## Ga$_{5}$IrSc$_{3}$ [P$\bar{6}$2m]
r2SCAN meta-GGA results
mass per unit volume: 7.181 g/cc
mean NN distance: 2.635 Å
a: 6.635 Å
c-axis length: 4.099 Å
mean bond length between the Sc site and its 15 nearest neighbours: 3.117 Å

## MgHg3O4 [Cmcm]
HSE06 hybrid DFT results
calculated direct band gap: 1.646 eV

## Hg$_{3}$SeTe$_{2}$ [Imm2]
HSE06 hybrid DFT results
remark: doubtful: it includes the strain energy of another functional's geometry
enthalpy of formation: -0.28 eV per atom

## MgAg$_{2}$GeS$_{2}$Te$_{2}$ [Fmm2]
PBEsol+D3(BJ) results
remark: doubtful: it includes the strain energy of another functional's geometry
enthalpy of formation: -0.30 eV per atom

## LiHfPtIn [F-43m]
DFT (PBEsol) results
volume per atom: 16.6 A^3/atom

## GaAlSeS [P3m1], -2% biaxial strain in the (0001) plane
PET-OMAD-S+D3(BJ) (machine-learned potential) results
volume per atom: 20.9 A^3/atom

## ordered Zr$_{0.5}$Ti$_{0.5}$As [P6$_{3}$mc]
AM05 results
remark: doubtful: it includes the strain energy of another functional's geometry
enthalpy of formation: -1.07 eV per atom

## 4H-Au [P63/mmc], started as P63/mmc
HSE06 hybrid DFT results
N(E) within ~0.2 eV of E$_{F}$: 0.245 states/eV per atom

## NbHfC [R3m]
DFT-LDA results
N(E) within ~0.2 eV of E$_{F}$: 0.640 states/eV per atom
mean Fermi speed: 3.909 10⁵ m/s

## WP$_{2}$ [Cmc2$_{1}$], +2% (001) biaxial strain, out-of-plane dimension fixed
HSE06 hybrid DFT results
calculated band gap: 0.00 eV
measured: unstrained WP2 (Cmc21): band gap 0 eV (a metal, no gap)

## Cd$_{3}$ZnAs$_{4}$P$_{4}$ [P1]
r2SCAN+rVV10 results
volume per atom: 22.4 A^3/atom

## SnZnSSe [R$\bar{3}$m]
PET-MAD-S 1.6 (machine-learned potential) results
elastic stiffness c44: 27.37 GPa
ν$_{VRH}$: 0.349
longitudinal wave velocity of the polycrystalline aggregate: 4.170 km s⁻¹
polycrystalline shear wave velocity: 2.006 km s⁻¹
Debye temperature derived from elastic moduli: 242.2 K

## ordered Zr$_{0.5}$Ti$_{0.5}$O$_{2}$ [C2], +3% (001) biaxial strain, out-of-plane dimension fixed
MS-PBEl results
calculated direct band gap: 3.368 eV
measured: unstrained Zr0.5Ti0.5O2 (alloy, Pbcn): band gap 3.65 eV (diffuse reflectance at room temperature)

## ordered Al$_{1.5}$In$_{0.5}$S$_{3}$ [Cm], +3% (001) biaxial strain, out-of-plane dimension fixed
r2SCAN meta-GGA results
remark: without LO-TO splitting
highest optical phonon frequency at Γ: 501 cm^-1

## Ca$_{3}$PBr$_{3}$ [Pm$\bar{3}$m]
r2SCAN+D3(BJ) results
remark: without LO-TO splitting
highest optical phonon frequency at Γ: 235 cm^-1

## Mn$_{2}$SiMoC$_{4}$ [P3m1]
HSE06 hybrid DFT results
calculated band gap: 0.00 eV